HISS gives C4H12Si [Pnma, no. 62] a calculated smallest direct gap of 7.925 eV and a hole mass (harmonic mean over directions) of 2.133 m_e. DFT-r2SCAN predicts that C2H8ClNOGe [P-1, no. 2] (at 4.5 GPa) has a calculated smallest direct gap of 4.626 eV. DFT-r2SCAN gives cesium niobate [P4mm, no. 99] a calculated smallest direct gap of 2.992 eV. DFT-HSE06 predicts that Ba3Ge4 [Cmmm, no. 65] has a calculated smallest direct gap of 0.337 eV. DD-RSH-CAM predicts that LaInWO6 [P312] has a calculated smallest direct gap of 5.237 eV. GW (G₀W₀@PBEsol) gives zinc selenide a calculated smallest direct gap of 2.356 eV. In experiments on ZnSe (F-43m), the band gap is 2.6 eV (300 K). DFT-PBEsol predicts that Zn2PbMg2Te5 [R3m, no. 160] has a calculated smallest direct gap of 1.328 eV. rev-vdW-DF2 gives hafnium trisulfide [Cmcm, no. 63] (+1% biaxial strain in the (010) plane) a calculated smallest direct gap of 0.938 eV. Experimentally, HfS3 (monoclinic ZrSe3-type, P21/m) has a smallest direct gap of 2.3 eV (nanostructure, UV-vis-NIR absorption).